First-principles data

When KNa₂NiO₃ [No. 63] is calculated with PBE+U, the magnetization M is 0.00 μB/atom.
We ran r2SCAN on spinel iron chromium sulfide [No. 227] (remark: not the ground state) and found that its magnetization M is 1.43 μB/atom. As measured, it has a net moment of 0.269 μB/atom (at 4.2 K, by magnetometry, on a single crystal).
When FeB [Cmcm] is calculated with r2SCAN, the magnetization M is 1.03 μB/atom. In the lab, FeB (FeB type, Pnma) shows a saturation moment per atom of 0.56 μB (bulk magnetic measurements).
We ran PBE+U on Cs₂V₂O₃F₂ [No. 12] and found that its magnetization M is 0.00 μB/atom.
When NiCo₅Pd₂ [No. 156] ((0001) biaxial strain, ε = -3%) is calculated with LDA, the magnetization M is 1.09 μB/atom.
We ran LDA on Hf₃VCN₃ [No. 38] (sheared by +4.5% between the [010] and [001] axes) and found that its magnetization M is 0.02 μB/atom.
When Pr₂CuO₄ (praseodymium cuprate) [No. 139] is calculated with revTPSS, the magnetization M is 0.50 μB/atom.
When WVS₂Se₂ [No. 156] is calculated with LDA, the magnetization M is 0.10 μB/atom.
When Fe₃Co₃Pt₂ [No. 47] (+2.25% uniaxial deformation along [100]) is calculated with LDA, the magnetization M is 1.60 μB/atom.
We ran PBE on Co₂Pd [No. 164] (-1.5% uniaxial deformation along [0001]) and found that its magnetization M is 1.26 μB/atom.
We ran PBEsol on MnNi₃O₄ [No. 10] ((001) biaxial strain, ε = +1%) and found that its magnetization M is 0.00 μB/atom.
We ran r2SCAN on cubic perovskite barium ruthenate [No. 221] and found that its magnetization M is 0.46 μB/atom. In the lab, BaRuO3 (Pm-3m) shows a saturation moment per atom of 0.16 μB (3C cubic perovskite).
We ran PW91 on TaCrN₂ [No. 164] and found that its magnetization M is 0.37 μB/atom.
When a freestanding sheet of HfMoSe₂Te₂ is calculated with PBE (remark: doubtful), the magnetization M is 0.06 μB/atom.
We ran AM05 on cubic perovskite SrCoO3 [Pm-3m] (spins alternating (111) planes) and found that its magnetization M is 0.00 μB/atom. Experiment gives SrCoO3 (cubic perovskite, Pm-3m) a saturation moment per atom of 0.5 μB.
When V₃Ge [No. 194] is calculated with rSCAN, the magnetization M is 0.27 μB/atom.
When Na₂V₂CrO₇ [No. 113] is calculated with r2SCAN, the magnetization M is 0.33 μB/atom.
We ran MS2 on NiO (nickel monoxide) [No. 225] (remark: not the ground state) and found that its magnetization M is 1.00 μB/atom.
When VSn3S8 [R-3m] is calculated with PBE, the magnetization M is 0.08 μB/atom.
We ran PBE on MnZnTiO₄ [No. 74] and found that its magnetization M is 0.70 μB/atom.
We ran r2SCAN on Sr₃LaVO₆ [No. 15] and found that its magnetization M is 0.18 μB/atom.
When LuMn3NiB [P6/mmm] is calculated with PBE, the magnetization M is 1.04 μB/atom.
When Mn₃Co₂Ni [No. 123] is calculated with LDA (VWN), the magnetization M is 2.11 μB/atom.
We ran r2SCAN on Li₄Nb₃Mn₃Te₂O₁₆ [No. 8] (+1.2% uniaxial deformation along [010]) (remark: not the ground state) and found that its magnetization M is 0.50 μB/atom.
When elpasolite Rb₂KFeF₆ (in the Rb₂KScF₆ lattice) is calculated with r2SCAN, the magnetization M is 0.50 μB/atom.
When double perovskite FeMn₂ReO₆ is calculated with r2SCAN, the magnetization M is 0.00 μB/atom. Experiment gives it a saturation moment per atom of 0.5 μB (magnetisation).
When LuFe₃Al₂ [No. 189] is calculated with PBE, the magnetization M is 0.78 μB/atom.
We ran PBEsol on La₂ScFeO₆ [No. 148] (P = 5 GPa) and found that its magnetization M is 0.10 μB/atom.
We ran LDA (VWN) on Mn₆GaSnC₂ [No. 123] and found that its magnetization M is 0.68 μB/atom.
We ran PBE on Mn₅NiSnGe [No. 38] (-1.5% uniaxial deformation along [001]) and found that its magnetization M is 1.11 μB/atom.
When CrZrO₃ [No. 62] is calculated with HSEsol (remark: not the ground state), the magnetization M is 0.80 μB/atom.
We ran r2SCAN on CaEuAl₈ [No. 65] and found that its magnetization M is 0.69 μB/atom.